DFT results

Crystal & Space group & Functional & Remark & ΔE_f [eV per atom] & experiment \\
\hline
ordered Zr0.75Ti0.25O2 & Amm2 & GGA-PBEsol & - & -3.4 & - \\
Ge3As4 & I-43d & rSCAN & doubtful: it includes the strain energy of another functional's geometry & 0.2 & - \\
CuSn2ZnO4 & P4mm & PBE+D3(BJ) & - & -1.0 & - \\
Li4NbAu3O8 & C2/m & r2SCAN meta-GGA & doubtful: it includes the strain energy of another functional's geometry & -1.3 & - \\
In2AlPAs2 & P3m1 & PW91 & doubtful: it includes the strain energy of another functional's geometry & -0.3 & - \\
Sn4ZrSe10 & P-3m1 & PBE+D3(BJ) & - & -0.6 & - \\
SbB2N3 & C2/m & PET-OMat-S (machine-learned potential) & doubtful: it relaxed to a cell whose proportions differ from the given one's by over 8% & -0.4 & - \\
In2VCS & P-6m2 & GGA-PBE & - & 0.2 & - \\
PtSb2 & P-3m1 & r2SCAN meta-GGA & doubtful: it includes the strain energy of another functional's geometry & -0.3 & PtSb2 (Pa-3): formation enthalpy = -159.6 kJ/mol (powder, high-temperature direct synthesis calorimetry) \\
BCT-ZnO & - & DFT-LDA & - & -1.6 & ZnO (zincite, P63mc): formation enthalpy = -348.28 kJ/mol (298 K) \\
CdZn5S4Se2 & P3m1 & MACE-MPA-0+D3(BJ) (machine-learned potential) & - & -0.8 & - \\
Mg2Hg4S3Se3 & P3m1 & GGA-PBEsol & - & -0.6 & - \\